First-principles data

Calculations on monoclinic Sr₂CaMoO₆ [C2/m] with DFT-PBEsol yield a V/N of 14 Å³ per atom. Experimentally, Sr2CaMoO6 (P21/c) has a volume of 13.79 Å³/atom (diffraction).

Calculations on orthorhombic Mg₄SSe₃ [Amm2] with TM yield a V/N of 25 Å³ per atom.

With DFT (LDA), we obtain for B8 BaO a V/N of 20 Å³ per atom.

With DFT-r2SCAN, we obtain for orthorhombic Mg₃CdF₈ [Immm] a V/N of 12 Å³ per atom.

With DFT-r2SCAN, we obtain for tetragonal CdHfN₂ [I4₁/amd] a V/N of 13 Å³ per atom.

Calculations on tetragonal Ca₂AuIn [P4/mmm] with DFT (LDA) yield a V/N of 24 Å³ per atom.

Calculations on BaHfAs2 [R-3m] with DFT-r2SCAN yield a V/N of 27 Å³ per atom.

With PET-OMat-S (machine-learned potential), we obtain for TlMnF6 [R-3] a V/N of 15 Å³ per atom.

Calculations on Ru2AlSi [Fm-3m] with DFT-HSE06 yield a V/N of 12 Å³ per atom.

With HISS+SOC, we obtain for TaNbSi3C5 [P3m1] (at 4.5 GPa) a V/N of 11 Å³ per atom.

With DFT (LDA), we obtain for tetragonal CaAl₂Te₄ [I422] a V/N of 29 Å³ per atom.

With DFT-HSE06, we obtain for CdZn2Ga [P4/mmm] a V/N of 18 Å³ per atom.

Calculations on triclinic Mg₃Hf₄Zr₂ [P1̄] (at 4 GPa) with AM05 yield a V/N of 21 Å³ per atom.

With DFT-HSE06, we obtain for Ba6NaCd2In3 [Immm] (+1% biaxial strain in the (010) plane) a V/N of 40 Å³ per atom.

With DFT-PBEsol, we obtain for rhombohedral MgY₄Zn₂Al [R3̄m] a V/N of 23 Å³ per atom.

Calculations on monoclinic Si₂GeSn [Cm] with PET-OMAD-S (machine-learned potential) yield a V/N of 25 Å³ per atom.

With HISS+SOC, we obtain for orthorhombic Hf₃AlN₂ [Immm] a V/N of 15 Å³ per atom.

With EAM (force field), we obtain for MgCu5 [Cmmm] (remark: doubtful: it relaxed to a cell whose proportions differ from the given one's by over 8%) a V/N of 14 Å³ per atom.

With DFT-r2SCAN, we obtain for monoclinic LuNbSe₄ [P2/c] a V/N of 24 Å³ per atom.

With DFT-HSE06, we obtain for rhombohedral Ti₂GeO [R3m] a V/N of 13 Å³ per atom.

Calculations on RhSn2 [Fm-3m] with DFT-PBEsol yield a V/N of 21 Å³ per atom. When RhSn2 (I4/mcm) is measured, the volume is 19.25 Å³/atom (diffraction).

Calculations on monoclinic Y₂ZrZn₃ [C2/m] with BEEF-vdW yield a V/N of 21 Å³ per atom.

Calculations on SnPbSe4O12 [P-1] with DFT-PBEsol yield a V/N of 16 Å³ per atom.

Calculations on cubic TiV₂Mo [Fm3̄m] with DFT-PBEsol yield a V/N of 14 Å³ per atom.